Calculated properties

orthorhombic InS (Pnnm, No. 58), Rh_In center, doped with 6.25% rhodium; DD-r²SCANH; calculated widest gap near the Fermi level: 1.030 eV; calculated gap between filled and empty levels: 1.030 eV [measured: undoped InS (orthorhombic, Pnnm): band gap 2.11 eV (single crystal, 10 K, optical absorption)]
kesterite Cu2ZnGeS4 (I-4), Mn substituting for Zn, 1 in 5; HSE06; calculated widest gap near the Fermi level: 1.975 eV; calculated gap between filled and empty levels: 1.975 eV; net spin moment of the cell: 5 μB; largest spin moment on one atom: 4.419 μB [measured: undoped Cu2ZnGeS4 (I-4): band gap 2.25 eV (single crystal, spectroscopic ellipsometry at room temperature)]
GdNbO4 (C2/c); HSE06; calculated widest gap near the Fermi level: 5.045 eV; calculated gap between filled and empty levels: 5.045 eV; largest spin moment on one atom: 6.940 μB [measured: band gap 4.93 eV (monoclinic fergusonite, powder, UV-vis diffuse reflectance)]
InAlO3 (R3, No. 146), neutral H_i center, supercell of 40 atoms; PBEsol; calculated widest gap near the Fermi level: 2.391 eV; calculated gap between filled and empty levels: 0.000 eV
MnSn2O2Cl2, nanosheet; HSE12; calculated widest gap near the Fermi level: 3.663 eV; calculated gap between filled and empty levels: 3.663 eV; largest spin moment on one atom: 4.579 μB
ZrSn2S6 (P-31m, No. 162), N_S center, site fraction 1/18; LDA; calculated widest gap near the Fermi level: 0.346 eV; calculated gap between filled and empty levels: 0.000 eV
Fr2PdH6 (Fm-3m, No. 225); HISS; calculated widest gap near the Fermi level: 4.771 eV; calculated gap between filled and empty levels: 4.771 eV
MgCd5Te6 (P-4m2), As substituting for Te (site 1 of 3), 1 in 12; HSE06; calculated widest gap near the Fermi level: 1.491 eV; calculated gap between filled and empty levels: 0.000 eV
ordered CuBS1.5Se0.5 (C2, No. 5); HSE06; calculated widest gap near the Fermi level: 2.596 eV; calculated gap between filled and empty levels: 2.596 eV
CaY2Se4 (Imma), P substituting for Se (4-fold site), 1 in 32; r²SCAN; calculated widest gap near the Fermi level: 0.825 eV; calculated gap between filled and empty levels: 0.825 eV
ordered Sn0.375Si0.625 (I-42m, No. 121), C_Sn center (site 1 of 2), site fraction 1/15; HSE06; calculated widest gap near the Fermi level: 1.017 eV; calculated gap between filled and empty levels: 1.017 eV
In6AlP6As (R3m, No. 160), Zn_In center (site 1 of 6), site fraction 1/18; r²SCAN; calculated widest gap near the Fermi level: 1.003 eV; calculated gap between filled and empty levels: 0.000 eV
ordered Hg0.5Zn0.5Se0.5Te0.5 (Pm, No. 6), neutral Va_Te center (next to 3 Hg and 1 Zn), supercell of 24 atoms; r²SCAN+D3(BJ); calculated widest gap near the Fermi level: 0.535 eV; calculated gap between filled and empty levels: 0.535 eV
ramsdellite TiO2, Ag_Ti center, site fraction 1/8; revM06; calculated widest gap near the Fermi level: 3.439 eV; calculated gap between filled and empty levels: 3.439 eV; net spin moment of the cell: 1 μB; largest spin moment on one atom: 0.502 μB [measured: undoped TiO2 (anatase, I41/amd): band gap 3.29 eV]
ordered Sc0.625In0.25Al0.125N (P2/m, No. 10), neutral Sc_In center (site 2 of 2), supercell of 32 atoms; HSE06; calculated widest gap near the Fermi level: 2.051 eV; calculated gap between filled and empty levels: 2.051 eV
ordered In0.5Al0.5P0.25Sb0.75 (Pm, No. 6); HSE06; calculated widest gap near the Fermi level: 0.273 eV; calculated gap between filled and empty levels: 0.273 eV
ordered Mg0.125Zn0.875S (P3m1, No. 156); HSEsol; calculated widest gap near the Fermi level: 3.393 eV; calculated gap between filled and empty levels: 3.393 eV
monoclinic ZrO2, Ca_Zr center, site fraction 1/8; DD-RSH-CAM (remark: doubtful); calculated widest gap near the Fermi level: 3.117 eV [measured: undoped ZrO2 (P21/c): band gap 5.5 eV]
CuAlSTe (Cc, No. 9), Sb_Te center, site fraction 1/8; r²SCANh; calculated widest gap near the Fermi level: 1.577 eV; calculated gap between filled and empty levels: 0.698 eV; net spin moment of the cell: 1 μB; largest spin moment on one atom: 0.215 μB
La3NbO7 (Cmcm, No. 63); r²SCAN0; calculated widest gap near the Fermi level: 5.388 eV; calculated gap between filled and empty levels: 5.388 eV [measured: La3NbO7 (phase not stated): band gap 3.9 eV (powder)]
CaV2O5 (Pmmn), Gd substituting for V, 1 in 8; HSE06 (remark: doubtful: the run may have ended in a false, metastable or unconverged electronic or spin state); calculated widest gap near the Fermi level: 1.840 eV; calculated gap between filled and empty levels: 0.000 eV; net spin moment of the cell: 6 μB
KAuCdSe2 (P-1), Ca substituting for K, 1 in 6; HSE06; calculated widest gap near the Fermi level: 1.879 eV; calculated gap between filled and empty levels: 0.000 eV
Ga4Al2N5P (Cm, No. 8), neutral Va_Ga center (site 1 of 4), supercell of 36 atoms; r²SCAN+D4 (remark: doubtful: the moment doesn't fit the electron count, so bands are partly filled on this k-mesh); calculated widest gap near the Fermi level: 0.690 eV; calculated gap between filled and empty levels: 0.000 eV
Hg3AsS4Cl (P63mc, No. 186), O_Cl center, site fraction 1/4; DD-RSH-CAM; calculated widest gap near the Fermi level: 1.510 eV; calculated gap between filled and empty levels: 1.510 eV; net spin moment of the cell: 1 μB; largest spin moment on one atom: 0.157 μB [measured: Hg3AsS4Cl (P63mc): optical gap 2.41 eV (taken as an indirect gap, at room temperature, from a Tauc plot of absorption, on a single crystal)]
GeBi4Te7 (P-3m1); rev-vdW-DF2; calculated widest gap near the Fermi level: 0.374 eV; calculated gap between filled and empty levels: 0.374 eV [measured: band gap 0.17 eV (layered, alternating Bi2Te3 quintuple and GeBi2Te4 septuple layers, PbBi4Te7 type, single crystal, 23 K, ARPES)]
Na2LiCoH6 (P-3m1, No. 164), neutral Li_Co center, supercell of 60 atoms; DD-r²SCANH (remark: doubtful); calculated widest gap near the Fermi level: 3.039 eV
Ta2O5 (Cmmm); LDA; calculated widest gap near the Fermi level: 2.108 eV; calculated gap between filled and empty levels: 2.108 eV [measured: Ta2O5 (phase not stated): band gap 3.9 eV]
CuInSi2O6 (R3, No. 146); HSE06 (remark: doubtful); calculated widest gap near the Fermi level: 2.113 eV
ordered Cd0.75Hg0.25Te (Pmm2, No. 25); HSE06; calculated widest gap near the Fermi level: 1.058 eV; calculated gap between filled and empty levels: 1.058 eV [measured: Cd0.75Hg0.25Te (alloy, F-43m): optical gap 1.15 eV (film, electrodeposited as x = 0.72, annealed at 300 C with Hg loss, optical absorption)]
Zn3GeTe2F6 (C2), neutral F interstitial, 36-atom cell; HSEsol; calculated widest gap near the Fermi level: 1.753 eV; calculated gap between filled and empty levels: 1.753 eV; net spin moment of the cell: 1 μB; largest spin moment on one atom: 0.473 μB
Ba2IrO4 (P4/mmm, No. 123), neutral Va_O center, supercell of 28 atoms; CAM-B3LYP (remark: not the ground state); calculated widest gap near the Fermi level: 4.388 eV; calculated gap between filled and empty levels: 4.388 eV; net spin moment of the cell: 8 μB; largest spin moment on one atom: 1.488 μB [measured: Ba2IrO4 (I4/mmm): band gap 0.11 eV (film, 295 K, optical absorption edge)]
SrAl4O7 (C2/c, No. 15), As_O center (site 1 of 4), site fraction 1/28; CAM-B3LYP (remark: doubtful); calculated widest gap near the Fermi level: 4.837 eV [measured: SrAl4O7 (C2/c): optical gap 5.11 eV (powder, doped with 15% Dy3+, combustion synthesis, UV absorption)]